Calculated properties

formula, symmetry, system, method, remark, theoretical bandgap energy [eV], experiment
FePdS₂, P6̄m2, -1% strain applied along the [0001] axis, LDA, -, 0.0, -
triuranium octaoxide (U₃O₈), Cmmm, +0.75% (010) biaxial strain, HSE06, doubtful, 2.7, "U3O8 (Amm2): band gap 1.89 eV (film, UV-vis spectroscopy)"
CaCuAs, P4/nmm, -, PBEsol, -, 0.0, -
KYHfTiO₆, F4̄3m, at 4 GPa, GW (G₀W₀@HSE06), -, 4.4, -